| crystal | symmetry | case | functional | remark | result | measured |
|---|---|---|---|---|---|---|
| Mn₃CoSi₄ | #146 | - | r2SCAN meta-GGA | - | shear modulus G 107 GPa; modulus of elasticity 269 GPa | - |
| Mn₂Al₃Si₂ | #8 | (2 0 3̄) slab | r2SCAN meta-GGA | - | specific surface energy 1.40 J m-2 | - |
| Ba₂CdAs₂ | #36 | - | HSE06+D3 | - | net spin moment 0.00 μB/atom | - |
| chalcopyrite magnesium silicon diphosphide | - | - | r2SCANh | - | cell volume per atom 20.8 A^3/atom | volume = 20.65 Å³/atom (diffraction) |
| Co2Sc2O3Se2 | Immm | (001) surface | r2SCAN meta-GGA | - | specific surface energy 0.71 J m-2 | - |
| Ba2CuO2Cl | R-3m | - | r2SCAN+rVV10 | - | net spin moment 0.00 μB/atom | - |
| MgGaF₅ | #20 | - | HSE06 hybrid DFT | - | calculated direct band gap 8.51 eV; calculated band gap with SOC 8.40 eV | - |
| LiFe3Ni12 | P4/mmm | (112) surface | r2SCAN meta-GGA | - | WF 4.47 eV | - |
| NaCdAs | #129 | - | r2SCAN meta-GGA | - | shear modulus G 19 GPa; modulus of elasticity 49 GPa | - |
| SrIn₂I₈ | #12 | - | HSE06 hybrid DFT | - | calculated direct band gap 2.73 eV; calculated band gap with SOC 2.43 eV | - |
| Zr₂Rh₅Ga | #55 | (0 1 0) slab | r2SCAN meta-GGA | - | specific surface energy 2.29 J m-2 | - |
| 2H-YCuO2 | P63/mmc | - | the RPA on the volume (on r2SCAN's orbitals) | - | V_RPA 15.37 A^3/atom | - |
| LuIn | P4/mmm | - | r2SCAN meta-GGA | - | largest atomic magnetic moment 0.19 μB; saturation magnetisation μ_0M_s 0.00 T; abs(P(EF)) 0.00 %; magnetic energy difference ΔE = E_other − EFM (lowest-energy other order) -7 meV per magnetic atom | - |
| As16S17 | P1 | - | HSE06+D3 | - | E_f -0.10 eV per atom | - |
| Cr₈O₂₁ | #2 | (0 1 2) slab | r2SCAN+U | - | IP 7.68 eV | - |
| Sr3Al2O6 | I4/mmm | (001) surface | r2SCAN+rVV10 | - | specific surface energy 0.86 J m-2 | - |
| Li₂Mg₃Si₂ | #160 | - | LAK | - | cell volume per atom 18.0 A^3/atom | - |
| C₁₄S₄F₈ | #14 | - | r2SCAN+D4 | - | bulk modulus 12 GPa | - |
| ScNi₄Cu | #216 | - | r2SCAN meta-GGA | - | shear modulus G 82 GPa; modulus of elasticity 209 GPa | - |
| Mn₂VGe | #225 | (2 1 0) slab | r2SCAN meta-GGA | - | WF 3.98 eV | - |
| defect zincblende Si₃P₄ | - | (2 1 1) slab | r2SCAN meta-GGA | may be polar | specific surface energy 1.02 J m-2 | - |
| C₆H₈O₂N₃Cl | #14 | - | r2SCAN+D4 | - | E_f -0.33 eV per atom | - |
| RbSbS₃ | #4 | - | HSE06 hybrid DFT | - | calculated VBM–CBM gap 2.49 eV | - |
| Th3AsN3 | R3m | - | r2SCAN meta-GGA | - | E_f -1.82 eV per atom | - |